First-principles data

crystal; space group; system; method; remark; result; observed
Pb2CuTeO6; I4/m; +2% biaxial strain in the (001) plane, other dimensions held; r2SCAN; -; net magnetic moment 0.10 μB/atom; -
TiNi₂Al; Fm3̄m; -; WC; -; computed band gap 0.00 eV; band gap = 0 eV (Heusler, a metal, no gap)
BaPb₂Sn₃O₉; P4/mmm; +3% [110] uniaxial strain; PBEsol; doubtful; hole mass (harmonic mean over directions) 1.374 m_e; -
open-framework silicon (Si24); -; external pressure of 4 GPa; spline MEAM (force field); -; volume 20.2 Å³/atom; Si (Fd-3m) at ambient pressure: volume = 20.02 Å³/atom (300 K, diffraction)
Ag₃Cu₄Al₃; P3m1; (0001)-plane biaxial strain: +4.5%; r2SCAN; -; strain normal to the (0001) plane -3.859 %; -
RbCrS₂O₆; P6₃mc; -; r2SCAN; -; largest spin moment on one atom 2.900 μB; -
BaNbO₂S; P4/mmm; -; PBE; -; volume 17.5 Å³/atom; -
InGa₃Al₂N₆; R3; (0001)-plane biaxial strain: +1.5%; HSE06@PBE; -; computed band gap 3.00 eV; -
galena (lead sulphide); Fm3̄m; (001)-plane biaxial strain: -0.75%; optB86b-vdW; -; "energy relative to the unstrained cell 1.639 meV/atom; mean in-plane stress, positive in tension -1.225 GPa"; -
Nb₄C₃Hf; P6₃/mmc; -; revPBE; doubtful: it includes the strain energy of another functional's geometry; formation energy -0.52 eV/atom; -
LuTaN₂F₂; P4̄m2; -; rev-vdW-DF2; doubtful; hole mass (harmonic mean over directions) 0.904 m_e; -
ReMoSe₄; Pmma; external pressure of 2 GPa; r²SCAN+rVV10; -; computed band gap 0.00 eV; -
Co₂Pd; P3̄m1; -; PBE; -; "lattice constant a 2.629 Å; lattice constant c 6.301 Å; density 9.875 g/cm³; mean distance to the nearest neighbour 2.495 Å"; -
tantalum(V) oxide; Cmmm; uniaxial strain ∥ [001]: +3%, transverse dimensions constant; MACE-MPA-0 (machine-learned potential); -; "energy relative to the unstrained cell 23.26 meV/atom; uniaxial stress, positive in tension 16.73 GPa"; -
InGaP2; P3m1; +1.6% uniaxial strain along [0001], other dimensions held; PBE0@PBE; -; computed band gap 2.26 eV; InGaP2 (phase not stated): band gap = 1.83 eV (p-type)
WMo3Ir2Pt2; Pmm2; +3.6% uniaxial strain along [010]; PET-OMAD-S (machine-learned potential); -; volume 15.0 Å³/atom; -